| Formula | Space group | System | Theory | Cell volume per atom [A^3/atom] | observed |
|---|---|---|---|---|---|
| orthorhombic Ca2MgPdCu | Imm2 | - | PBE | 23.2 | - |
| trigonal Pb2GeSe3 | P3m1 | P3m1 ordering, 33% unlike pairs | PET-MAD-S 1.6 (machine-learned potential) | 27.2 | - |
| zinc-blende InP | F-43m | +1% biaxial strain in the (001) plane | PBEsol | 25.5 | unstrained InP (F-43m): volume = 25.41 Å³/atom (diffraction) |
| tetragonal YInN2 | P4/mmm | - | PBEsol | 13.8 | - |
| rhombohedral MoIr | R-3m | - | PET-OMat-S (machine-learned potential) | 15.0 | MoIr (Pmma): volume = 14.64 Å³/atom (diffraction) |
| hexagonal ZnS | P63/mmc | - | SevenNet-l3i5 (machine-learned potential) | 16.8 | ZnS (10-layer polytype, P63mc): volume = 19.76 Å³/atom (diffraction) |
| orthorhombic W2AlN3 | Immm | at a pressure of 8 GPa | PET-OMat-S (machine-learned potential) | 9.4 | - |
| hexagonal Li2AgVO4 | P-6m2 | - | PET-MAD-S 1.6 (machine-learned potential) | 12.2 | - |
| zinc blende Si0.5Sn0.5 | - | - | PBEsol | 26.9 | - |
| Fe3Co2Ni7 | Pmm2 | +1.2% biaxial strain in the (001) plane | MACE-MPA-0 (machine-learned potential) | 11.3 | - |
| monoclinic ordered Hf0.25Zr0.375Ti0.375N | P2/m | -1.5% biaxial strain parallel to (001) | PBEsol | 10.6 | - |
| orthorhombic AlB2N3 | Fmm2 | - | rev-vdW-DF2 | 10.8 | - |